Simulation summary

Formula; Symmetry; System; Functional; Computed band gap Eg [eV]; experimental value
Al4Nb4Zr2C9; No. 166; spin-restricted; r2SCAN; 0.00; -
Cu2ZnSiS4; Pmn21; -; r2SCANh; 2.53; band gap = 3.04 eV (orthorhombic, wurtzite-derived)
Cs2TaO2F5; No. 1; -; r2SCAN+rVV10; 4.10; -
VTaBa3O8; No. 160; -; HSE06; 5.53; -
lanthanum tungsten nitride (LaWN3); No. 15; -; r2SCAN; 2.73; LaWN3 (R3c): band gap = 1.2 eV (powder)
Ta2HfO6; No. 136; -; HSE06; 0.98; -
Cs2ThI4Cl2; I4/mmm; -; r2SCAN+rVV10; 3.50; -
Al4Ga2O9; No. 165; start: r²SCAN; GW (G0W0 from r2SCAN); 7.83; -
In2AgLiS4; No. 7; -; HSE06; 2.44; -
CoCs2Br4; No. 62; -; r2SCAN; 2.09; -
TaSCl3; No. 12; -; HSE06; 1.71; -
calcite-type chromium orthoborate; -; -; HSE06; 4.51; -
ordered Cs0.5Li0.5F; No. 15; -; HSE06; 8.72; -
Cs2SbBrCl4; I4mm; -; HSE06; 3.81; -
Tl3CdCs; No. 123; -; r2SCAN; 0.00; -
Re3Ce2Si5; No. 128; -; r2SCAN; 0.00; band gap = 0 eV (a metal, no gap)
Sr2MgN2; I4/mmm; -; r2SCAN; 0.00; -
HgPb2O2Cl2; No. 12; -; HSE06; 3.19; -
Ca2PbO4; Pbam; -; r2SCAN; 1.96; band gap = 2.94 eV (orthorhombic, powder)
Zn2Mn6CN; No. 123; -; r2SCAN; 0.00; -
alpha-PtO2; P-3m1; -; HSE06+D3; 3.11; PtO2 (P-3m1): band gap = 1.3 eV (film, optical)
GdFeO3-type RhBiO3; -; -; r2SCAN; 0.64; band gap = 1.3 eV (powder, diffuse reflectance)
zinc pyrosulfate (ZnS2O7); No. 4; -; DD-RSH-CAM with spin-orbit coupling; 10.31; -
TiThBa2O6; No. 225; -; r2SCANh; 4.19; -